Simulation summary

We ran HSE06 on ordered Ta1.5Nb0.5W (P4/mmm, #123) (remark: without LO-TO splitting) and found that its top zone-centre optical mode is 207 cm⁻¹. When Pb2MgN6C6O6 (R-3, #148) is calculated with GGA-PBEsol (remark: doubtful: the cell isn't fully relaxed), the static εr is 23.5. When ZrWCoSi2 (I-4m2, #119) ((110)-plane biaxial strain: +1.5%) is calculated with r²SCAN, the unit-cell parameter a is 3.752 Å, the c is 11.04 Å, the volumetric mass density is 8.340 g cm⁻³, the ⟨dNN⟩ is 2.495 Å, the d_min(Zr–first shell) is 2.871 Å and the longest center-to-vertex distance in the Zr coordination polyhedron is 2.930 Å. We ran PET-OMat-S (machine-learned potential) on BaSrHgAs2 (Cmc2_1, #36) and found that its lowest q = 0 optical phonon frequency ν_opt (minus sign if imaginary) is 44.35 cm⁻¹. When Sr2PtPd3 (R-3m) (-0.8% biaxial strain in the (10-10) plane) is calculated with GGA-PBEsol (remark: without LO-TO splitting), the top zone-centre optical mode is 226 cm⁻¹. We ran GGA-PBEsol on ordered AuCd0.5Zn1.5Al0.5Ga0.5S4 (P1, #1) and found that its bulk modulus is 74 GPa. When WCo8 (I4/mmm, #139) is calculated with GGA-PBEsol, the density of electronic states g(E) within roughly 0.2 eV on either side of the Fermi level is 1.226 states/eV per atom, the near-EF spin polarization is -53.47 %, the isotropic shear modulus μ (Hill approximation) is 125.7 GPa, the E_VRH is 324.2 GPa, the elastic constant C11 is 455.6 GPa and the elastic constant C12 is 98.50 GPa. When 1T-silicon ditelluride (P-3m1, #164) is calculated with LDA, the cell volume per atom is 26.2 Å³ per atom. We ran r2SCAN+rVV10 on BaGeF4 (Amm2, #38) and found that its cell volume per atom is 17.6 Å³ per atom. When HfIrSb (F-43m, #216) (with the lattice vectors of TiIrSb) is calculated with r²SCAN, the computed bandgap is 1.91 eV. When Hg3Be3Se4Te2 (P3m1, #156) is calculated with HSE06, the me* is 0.09 m_0. We ran rVV10 on Ti2SnS3Se3 (P3m1) (on the lattice of Hf2SnS3Se3) (remark: without LO-TO splitting) and found that its top zone-centre optical mode is 320 cm⁻¹. When PbCd4S3Se2 (C2/m, #12) is calculated with PET-MAD-S 1.6 (machine-learned potential), the cell volume per atom is 22.5 Å³ per atom. When ordered InI0.5Cl0.5Br2 (P1, #1) is calculated with rVV10, the lowest q = 0 optical phonon frequency ν_opt (minus sign if imaginary) is 44.05 cm⁻¹. When MnNi5 (Cmmm) is calculated with HSE06 (remark: without LO-TO splitting), the top zone-centre optical mode is 277 cm⁻¹. We ran N12 on Sc2HfZnN (P4/mmm, #123) (with the lattice vectors of Sc2TiZnN) and found that its computed bandgap is 0.00 eV. When ordered In0.75Ga0.25As (Pmm2, #25) is calculated with r²SCAN, the computed bandgap is 0.17 eV. Experiment gives In0.75Ga0.25As (alloy, F-43m) a band gap of 0.57 eV (12 K, band-to-band photoluminescence peak). When HfTeS4 (C2/m, #12) is calculated with GLLB-SC, the me* is 0.40 m_0. We ran DD-r2SCANH on Cs4AuCuAs2 (C2/m) (at 4 GPa) and found that its computed bandgap is 1.56 eV. When HfO2 (Pbcn) (on the lattice of TiO2) is calculated with r²SCAN, the computed smallest valence-to-conduction band gap at the same k-point is 5.358 eV. Experiment gives unstrained HfO2 (phase not stated) a smallest direct gap of 5.9 eV. When ZrCu2Zn (Fm-3m, #225) is calculated with WC, the density of electronic states g(E) within roughly 0.2 eV on either side of the Fermi level is 0.345 states/eV per atom and the average Fermi velocity is 5.535 10⁵ m/s. When PtTeI2 (P21/m) is calculated with rVV10, the formation energy from the elements is -0.47 eV per atom. When MgPbSe2 (P-3m1, #164) is calculated with GGA-PBEsol (remark: doubtful), the static εr is 38.8. We ran r²SCAN on NiAs-type scandium monotelluride (remark: doubtful) and found that its average Fermi velocity is 2.974 10⁵ m/s.